First-principles data

formula & space group & system & theory & remark & result & experiment \\
\hline
Cs$_2$KRbS$_6$ & Cm & - & DFT-r2SCAN & - & mean distance from the S site to its first shell of neighbours 2.080 Å & - \\
Ba$_2$Pd$_4$AuSb$_3$ & P-4m2 & - & r2SCAN+SOC & - & volume 23.9 Å³/atom & - \\
MgZn$_5$Se$_2$Te$_4$ & P3m1 & - & DFT-HSE06 & - & volume 27.7 Å³/atom & - \\
HfZr$_2$Ru$_4$Ge$_2$Si$_2$ & Immm & - & DFT-PBEsol & - & energy of formation -0.76 eV/atom & - \\
Ni$_3$Ag$_5$ & Cmmm & ISPIN = 1 & DFT-PBEsol & - & volume 14.3 Å³/atom & - \\
BiInF$_6$ & R-3 & - & DFT-r2SCAN & - & mean electron mass 0.66 m_e & - \\
Ti$_4$CoNi$_8$Al$_3$ & P4/mmm & under 8 GPa & r2SCAN+rVV10 & - & net moment 0.38 μB/atom & - \\
Ga$_4$BPAs$_4$ & Imm2 & +1% (100) biaxial strain & BLYP & - & energy relative to the unstrained cell 1.978 meV/atom; mean in-plane stress, positive in tension 1.384 GPa & - \\
CsCuSe & P6$_3$/mmc & - & DFT-PBEsol & without LO-TO splitting & top optical phonon 189 cm-1 & - \\
NbAu$_2$Zn & Fm-3m & - & vdW-DF2 & - & lowest optical phonon at the zone centre (negative if imaginary) 83.37 cm⁻¹ & - \\
chalcopyrite CuAlTe$_2$ & - & - & DFT-r2SCAN & - & volume 27.4 Å³/atom & - \\
MnIr$_2$Al$_3$ & P4/mmm & biaxially strained by -3.6% in the (110) plane, cell otherwise fixed & DFT-r2SCAN & - & theoretical band gap 0.00 eV & - \\
LaNiNb$_2$O$_7$I & P4/mmm & - & DFT-r2SCAN & - & density 5.810 g/cm³; mean distance to the nearest neighbour 2.049 Å; lattice constant a 3.907 Å; lattice constant c 11.65 Å; mean distance from the I site to its 4 nearest neighbours 2.763 Å & - \\
SnSiGeO$_6$ & P1 & - & DFT-PBEsol & - & volume 14.4 Å³/atom & - \\
OCl2 & I41/amd & at 0.5 GPa & EV93 & - & mean electron mass 1.17 m_e & - \\
Ca$_3$Au$_2$Hg$_2$Sb$_4$ & P-3m1 & - & MACE-MPA-0 (machine-learned potential) & - & bulk modulus 42 GPa & - \\
Zr$_2$CoSb & P2$_1$/m & - & DFT-r2SCAN & - & elastic Debye temperature 351.9 K & - \\
RuSi & Pmmn & - & RPA@r2SCAN & - & energy of formation -0.42 eV/atom & RuSi (phase not stated): formation enthalpy -67 kJ/mol, or -0.347 eV/atom (298 K) \\
gamma′-Ni$_3$Al & Pm-3m & - & DFT-r2SCAN & - & lattice constant a 3.526 Å; density 7.690 g/cm³; mean distance to the nearest neighbour 2.493 Å; shortest distance from Ni to another atom 2.493 Å & a = 3.589 Å (L1_2, 298 K), density 7.5 g/cm³ \\
InAlO$_3$ & R3c & -1.5% (0001) biaxial strain & DD-r2SCANH & - & theoretical band gap 5.57 eV & - \\
NaSrSb & P6$_3$/mmc & - & SCAN+rVV10 & doubtful: the gap is so narrow that the bands may be inverted & hole mass (harmonic mean over directions) 0.122 m_e & - \\
Mg4SSe2Te & Pmm2 & at 2 GPa & DFT-r2SCAN & - & volume 25.9 Å³/atom & - \\
C$_{10}$H$_6$O$_2$ & P-1 & - & rVV10 & - & volume 9.7 Å³/atom & - \\
Sr$_2$Zn$_3$Ga$_4$Si & P-4m2 & -0.8% (001) biaxial strain & DFT-r2SCAN & - & mean in-plane stress, positive in tension -0.790 GPa & - \\
MgPd$_2$Ag & F-43m & - & MACE-MPA-0 (machine-learned potential) & - & volume 16.6 Å³/atom & - \\
Rh$_5$Co & P-3m1 & -0.5% (0001) biaxial strain & rVV10 & - & net moment 0.34 μB/atom & - \\
CsNaCd2Sb2 & P-3m1 & +3% uniaxial strain along [1-100] & DFT-r2SCAN & - & theoretical band gap 0.00 eV & - \\
AlB$_4$P$_4$Sb & Imm2 & - & MACE-MPA-0 (machine-learned potential) & - & lowest optical phonon at the zone centre (negative if imaginary) 85.64 cm⁻¹ & - \\
Kr & P6$_3$/mmc & - & rVV10 & - & theoretical band gap 6.76 eV & Kr (Fm-3m): band gap 11.59 eV \\
CoPt2Ni9 & P-3m1 & +0.5% biaxial strain in the (0001) plane & DFT-PBEsol & - & density of states within about 0.4 eV of the Fermi level 1.443 states/eV per atom; spin polarisation near the Fermi level -58.83 %; largest spin moment on one atom 1.887 μB; energy relative to the unstrained cell 0.833 meV/atom; mean in-plane stress, positive in tension 2.323 GPa & - \\
BiSbO4 & I41/amd & on the lattice of BiVO4 & PET-MAD-S 1.6 (machine-learned potential) & - & shear modulus (Hill average) 30.40 GPa; Young's modulus (Hill average) 86.66 GPa; elastic constant C11 312.0 GPa; elastic constant C12 99.24 GPa; elastic constant C13 144.3 GPa; elastic constant C33 358.5 GPa & - \\
GaAl6Sb4As3 & R3m & - & SCAN0 & - & theoretical band gap 1.77 eV & - \\